Simulation summary

| Formula | Symmetry | System | Functional | Remark | Result | measured |
|---|---|---|---|---|---|---|
| La2FeMo3C4 | C222, #21 | - | MACE-MPA-0 (machine-learned potential) | - | volume 15 Å³ per atom | - |
| Rb2Li2ZnCdSe4 | C222, #21 | - | r2SCAN meta-GGA | - | ρ 4.377 g cm⁻³; mean nearest-neighbor separation 2.755 Å; a 6.010 Å; unit-cell parameter b 14.27 Å; c-axis length 6.006 Å; average distance from the Cd site to its 4 nearest neighbors 2.676 Å | - |
| Pb2Sn2SeTe3 | R-3m | - | MACE-MPA-0 (machine-learned potential) | - | K0 38 GPa | - |
| CsKNa2Te2 | P4mm, #99 | biaxial ε∥ = -1.2%, (110) plane | HSE06 hybrid DFT | - | a 5.198 Å; c-axis length 8.374 Å; ρ 3.473 g cm⁻³; mean nearest-neighbor separation 3.337 Å; shortest K–X distance (X in the first shell) 3.753 Å; largest K–ligand distance in the first coordination shell 3.873 Å | - |
| Hf2NbS3Te3 | P3m1, #156 | - | rVV10 | - | K0 34 GPa | - |
| Ti3C2N | P-3m1 | +1.6% uniaxial strain along [1-100] | r2SCAN meta-GGA | - | a 3.070 Å; c-axis length 7.429 Å; ρ 5.022 g cm⁻³; mean nearest-neighbor separation 2.134 Å; shortest N–X distance (X in the first shell) 2.159 Å; largest N–ligand distance in the first coordination shell 2.189 Å | - |
| cubic NO2 | Im-3 | - | rVV10 | - | computed VBM–CBM gap 2.6 eV | - |
| Cu2AgSn2 | P-3m1, #164 | - | DFT (PBEsol) | - | direction-averaged Drude plasma frequency 7.280 eV; ħω_p,ab 6.671 eV; c-axis Drude plasma frequency 8.365 eV; orientationally averaged ρλ figure of merit 9.992 10⁻¹⁶ Ω m²; in-plane ρλ product 11.57 10⁻¹⁶ Ω m²; ρ0λ along c 7.853 10⁻¹⁶ Ω m² | - |
| V3Mo2 | R-3m, #166 | -2.25% [0001] uniaxial strain, lateral dimensions fixed | HSE06 hybrid DFT | - | computed VBM–CBM gap 0.0 eV | - |
| Cu2Sb-type MnAlGe | - | [001] axis strained uniaxially by +1% | r2SCAN+rVV10 | - | net spin moment 0.8 μ_B/atom | unstrained MnAlGe (Cu2Sb type, P4/nmm): saturation moment per atom = 0.567 μB (spontaneous moment) |
| ZnAl2Se4 | I-42m | - | DFT (PBEsol) | - | computed VBM–CBM gap 2.0 eV | ZnAl2Se4 (I-4): band gap = 3.52 eV (at 13 K, by optical spectroscopy, on a single crystal) |
| In2GaAl3P6 | P3m1, #156 | - | PET-OMat-S (machine-learned potential) | without LO-TO splitting | highest Γ-point phonon frequency 443 cm-1 | - |